PbCoCu2O4 (P4/mmm)
functional: GGA-PBEsol
E_form: -0.69 eV/atom

Nb5Ru (Cmmm)
functional: HSE06
remark: without LO-TO splitting
ω_max(Γ): 256 cm^-1

ordered Cd0.25Hg0.75Te0.25S0.25Se0.5 (Amm2)
functional: r2SCAN+rVV10+SOC
remark: doubtful: it includes the strain energy of another functional's geometry
E_form: -0.31 eV/atom

ordered K0.5Na0.5CuTe (P-3m1)
functional: HSE06
calculated band gap Eg: 1.66 eV

Ge2Si3C3 (P3m1), under +4.5% shear between [11-20] and [1-100]
functional: GGA-PBEsol
density of states within about 0.2 eV of the Fermi energy: 0.258 states/eV per atom
strain energy Es: 8.302 meV atom⁻¹
shear stress: 4.115 GPa

GeZr2O6 (Cm)
functional: WC
calculated band gap Eg: 2.41 eV

SnWO5 (Amm2)
functional: r²SCAN
calculated minimum direct band gap: 0.746 eV

scheelite-type strontium molybdate, (001) plane strained biaxially by +1.5%
functional: r²SCAN
strain along the (001) plane normal: -1.238 %

Ca3Mg2Cu2P4 (P-3m1)
functional: optPBE-vdW
calculated minimum direct band gap: 1.190 eV

ramsdellite titanium dioxide, at 10 GPa
functional: r²SCAN
frequency of the lowest Γ-point optical mode (negative values denote imaginary frequencies): 102.0 cm^-1

beta-tin (I41/amd)
functional: LDA+SOC
volume: 26.1 Å³/atom
observed: volume 27.06 Å³/atom (298 K, diffraction)

V2Ru (P-3m1)
functional: PET-OMat-S (machine-learned potential)
remark: without LO-TO splitting
ω_max(Γ): 276 cm^-1

YMn2GeSi (I4mm)
functional: HSE06
remark: doubtful
frequency of the lowest Γ-point optical mode (negative values denote imaginary frequencies): 142.4 cm^-1

Cd2AlBiO6 (R3), fixed Mg2AlBiO6 cell
functional: GGA-PBEsol
frequency of the lowest Γ-point optical mode (negative values denote imaginary frequencies): 81.53 cm^-1

BaAu2Ga (R-3m)
functional: HSE06
density of states within about 0.2 eV of the Fermi energy: 0.375 states/eV per atom
mean carrier speed at the Fermi energy: 8.248 10⁵ m/s
Voigt–Reuss–Hill shear modulus: 19.41 GPa
Young's modulus (Voigt–Reuss–Hill average): 51.93 GPa
stiffness matrix element C11: 94.43 GPa
stiffness matrix element C12: 48.20 GPa

Cs4OI2 (I4/mmm)
functional: MS-PBEl
E_form: -1.37 eV/atom

BaMg2O3 (Immm), +0.8% biaxial strain in the (100) plane
functional: r²SCAN
volume: 13.3 Å³/atom

KBiSeTe (R3m)
functional: GGA-PBEsol
stiffness matrix element C33: 46.53 GPa
stiffness matrix element C44: 19.95 GPa
Hill-averaged Poisson ratio: 0.262
longitudinal wave velocity of the polycrystalline aggregate: 3.081 km/s
polycrystalline shear wave velocity: 1.750 km/s
Debye temperature from elastic constants: 180.9 K

BaAg2SiSe4 (I-42m), +0.5% biaxial strain in the (001) plane
functional: r²SCAN
volume: 26.4 Å³/atom

ordered Al0.5In0.5P (Cm)
functional: GFN1-xTB (tight binding)
ΔH_mix relative to InP (P63mc) and AlP (P63mc): -200.3 meV atom⁻¹

CaGa2S4 (calcium thiogallate) (Cccm)
functional: LDA
remark: doubtful: it includes the strain energy of another functional's geometry
E_form: -1.23 eV/atom

CsIrTe2 (R-3m), +1.5% strain applied along the [0001] axis
functional: MVS
calculated minimum direct band gap: 1.732 eV

1T-hafnium diselenide, at 1.5 GPa
functional: r2SCAN+D3(BJ)
change in cell volume: -4.127 %

Li2Ta2SeS3 (P3m1), +1.5% uniaxial strain along [1-100], other dimensions held
functional: GGA-PBEsol
frequency of the lowest Γ-point optical mode (negative values denote imaginary frequencies): 43.59 cm^-1
mean clamped-ion dielectric constant: 11.88
isotropically averaged refractive index n(λ → ∞): 3.446